Computed values

* FeVO₃ (space group R-3): DFT-HSE06 total magnetic moment per atom 0.60 μB/atom; vs observed: FeVO3 (phase not stated): saturation moment per atom 0.03 μB (4.2 K, at 11 kG, weak net moment, vibrating coil magnetometer)
* BiOsO₄ (space group Pnna): DFT-r2SCAN total magnetic moment per atom 0.00 μB/atom
* IrV2O7 (space group Pnma): r²SCAN+rVV10 total magnetic moment per atom 0.00 μB/atom
* BaW₂P₂Se₂ (space group Pmm2): r²SCAN+rVV10 total magnetic moment per atom 0.00 μB/atom
* BiInO₃ (space group Pbam): DFT-r2SCAN total magnetic moment per atom 0.00 μB/atom
* Ca₂Cu₂S₃ (space group P6₃/mmc): DFT-r2SCAN total magnetic moment per atom 0.00 μB/atom
* Cr₅S₆ (space group C2/m): DFT-r2SCAN total magnetic moment per atom 0.00 μB/atom; vs observed: Cr5S6 (ordered NiAs type, P-31c): saturation moment per atom 0.05 μB (maximum value, in ferrimagnetic state above 158 K)
* Cu2PtSi (space group C2/c): DFT-r2SCAN total magnetic moment per atom 0.00 μB/atom
* Nb₃Fe₃C (space group Fd-3m): DFT-PBEsol (remark: the magnetic order is undecided) total magnetic moment per atom 0.08 μB/atom
* Hf₃Si₅ (space group Cmcm): DFT-r2SCAN total magnetic moment per atom 0.00 μB/atom
* Be₂GeON₂ (space group Cc): DFT-r2SCAN total magnetic moment per atom 0.00 μB/atom
* VSiF₇ (space group P-1): r²SCAN+U+rVV10 total magnetic moment per atom 0.00 μB/atom
* FeBr₂ (space group Pnma): r²SCAN+U+rVV10 total magnetic moment per atom 0.00 μB/atom; vs observed: FeBr2 (P-3m1): saturation moment per atom 1.416 μB (in a saturating field, 4.2 K, magnetization above the metamagnetic transition at 3.15 T)
* CaBe₃O₄ (space group Ama2): DFT-HSE06 total magnetic moment per atom 0.00 μB/atom
* Fe7Ir2 (space group P-3m1): DFT-r2SCAN total magnetic moment per atom 2.41 μB/atom
* TmB18C3 (space group Imm2): DFT-r2SCAN (remark: 4f moments left out) total magnetic moment per atom 0.00 μB/atom
* AuVSe₃ (space group C2/m): r²SCAN+rVV10 (remark: the magnetic order is undecided) total magnetic moment per atom 0.22 μB/atom
* AuRhGe₂S₆ (space group Pc): r²SCAN+rVV10 total magnetic moment per atom 0.00 μB/atom
* Zn₃WO₆ (space group P1): DFT-r2SCAN total magnetic moment per atom 0.00 μB/atom
* AlVSeS₃ (space group P3m1): r²SCAN+rVV10 (remark: the magnetic order is undecided) total magnetic moment per atom 0.15 μB/atom
* Cr2Cu5Ga3 (space group P4/nmm): DFT-r2SCAN total magnetic moment per atom 0.00 μB/atom
* Ta₄Ni₇Ir₇Se₂ (space group Immm): r²SCAN+rVV10 (remark: the magnetic order is undecided) total magnetic moment per atom 0.07 μB/atom
* Fe₂Al₂Si₃ (space group C2/m): DFT-r2SCAN (remark: the magnetic order is undecided) total magnetic moment per atom 0.00 μB/atom
* InCrO₃ (space group Pnma): r²SCAN+U total magnetic moment per atom 0.00 μB/atom